Calculations on Nb6Zn7 [R-3m] (-4.5% biaxial strain in (0001), no Poisson relaxation) with LDA yield a computed band-gap energy of 0.00 eV.

Calculations on argutite (GeO2) with GW (G0W0@PBE) yield a computed band-gap energy of 3.63 eV. When it is measured, the band gap is 4.68 eV (rutile, 10 K, optical absorption).

Calculations on GaAl2N3 [P3m1] with r2SCANh yield a computed band-gap energy of 4.26 eV. In the lab, GaAl2N3 (alloy, P63mc) shows a band gap of 4.87 eV (film, optical transmittance and reflectance).

Calculations on wurtzite GaP with GW (G0W0@LDA) yield a computed band-gap energy of 2.10 eV. Experimentally, GaP (wurtzite, P63mc) has a band gap of 2.13 eV (nanostructure, 4 K).

Calculations on h-BN with GW (G0W0@PBE) yield a computed band-gap energy of 4.92 eV. As measured, it has a band gap of 5.8 eV (hexagonal (h-BN), reflection).

Calculations on Ba2LaSbO6 [C2/m] with HSE06@PBE yield a computed band-gap energy of 5.91 eV.

Calculations on HfSi2C3 [P3m1] with PBEsol yield a computed band-gap energy of 1.01 eV.

With PBE, we obtain for CdZnSeTe [P3m1] (+1.5% isotropic strain within the (10-10) plane) a computed band-gap energy of 0.51 eV.

With HSE06@PBE, we obtain for lithium niobite (LiNbO2) (-1% isotropic strain within the (11-20) plane) a computed band-gap energy of 2.33 eV.

Calculations on YAl2 [Fd-3m] (+1% biaxial strain in the (001) plane) with PBEsol yield a computed band-gap energy of 0.00 eV. Measurements on unstrained YAl2 (Fd-3m) find a band gap of 0 eV (a metal, no gap).

Calculations on WMo3S5Se3 [Pm] (ε_[010] = +3%, uniaxial) with GFN1-xTB (tight binding) (remark: doubtful: it relaxed to a cell whose proportions differ from the given one's by over 8%) yield a computed band-gap energy of 1.09 eV.

With PBE+D3(BJ), we obtain for BiInSb2Te6 [Cm] (ε_[010] = +2%, uniaxial) a computed band-gap energy of 0.00 eV.

With WC, we obtain for ordered Ga0.75Al0.25N [P3m1] a computed band-gap energy of 2.39 eV. Measurements on Ga0.75Al0.25N (alloy, amorphous) find an optical gap of 4.1 eV (film, from transmission cutoff near 300 nm, UV-visible transmission).

Calculations on NaMoO3 [Pm-3m] with PW91 yield a computed band-gap energy of 0.00 eV.

With PBEsol, we obtain for Mn3Ni3AsP2 [P-6] (+2.4% biaxial strain in (0001), no Poisson relaxation) a computed band-gap energy of 0.00 eV.

Calculations on TlBiSe2 [R-3m] with HSE06@PBE yield a computed band-gap energy of 0.56 eV.

Calculations on a sheet of Hf3ZrSe4Te4 (+1.5% biaxial strain in its plane) with HSE06 yield a computed band-gap energy of 0.54 eV.

With HSE06@PBE, we obtain for CsO [Immm] (+2% uniaxial strain along [001]) a computed band-gap energy of 3.42 eV.

Calculations on Nb4TiCN4 [R3m] (pressure: 2.5 GPa) with r2SCAN yield a computed band-gap energy of 0.00 eV.

Calculations on WMo3S4Se4 [P3m1] with HSE06@PBE yield a computed band-gap energy of 0.87 eV.

With r2SCAN, we obtain for ThPt2 [Fd-3m] (cell parameters taken from ThIr2) a computed band-gap energy of 0.00 eV. In the lab, unstrained ThPt2 (I4/mmm) shows a band gap of 0 eV (metallic, no gap).

With PBEsol, we obtain for GaAl2P3 [P3m1] a computed band-gap energy of 1.43 eV.

Calculations on orthorhombic BaTiO3 (+1% isotropic strain within the (001) plane) with HSE06 yield a computed band-gap energy of 3.88 eV. Experimentally, BaTiO3 (P4mm) has a band gap of 3.1 eV (undoped, approximate).

Calculations on AlNbO4 [Cmmm] (+0.8% isotropic strain within the (010) plane) with GW (G0W0@PBE) yield a computed band-gap energy of 2.90 eV.

Calculations on AlB7N8 [Imm2] (pressure: 6 GPa) with r2SCAN+rVV10 yield a computed band-gap energy of 2.83 eV.

Calculations on Sr2RuTaO6 [P4/mmm] (+1.6% isotropic strain within the (001) plane) with PBEsol yield a computed band-gap energy of 0.00 eV.

Calculations on alpha-quartz SiO2 [P3221] with LAK yield a computed band-gap energy of 6.56 eV. Measurements on it find a band gap of 9.0 eV (quartz, approximate).

With PBE, we obtain for ordered Rb0.5Li0.5Te [P63/mmc] (pressure: 1.5 GPa) a computed band-gap energy of 0.00 eV.

Calculations on ordered Si0.5Ge2.5N4 [Pm] (+1.5% isotropic strain within the (001) plane) with HSE06@PBE yield a computed band-gap energy of 3.79 eV.

Calculations on Ru3Co [Pmm2] (cell parameters taken from Ru3Ir) with PBEsol yield a computed band-gap energy of 0.00 eV.

With PBEsol, we obtain for TiCd [P4/nmm] (cell parameters taken from TiAg) a computed band-gap energy of 0.00 eV.

Calculations on cubic PbHfO3 [Pm-3m] (initial space group: Pm-3m) with LDA yield a computed band-gap energy of 2.38 eV. Experimentally, PbHfO3 (perovskite, Pbam) has a band gap of 3.4 eV (optical measurement).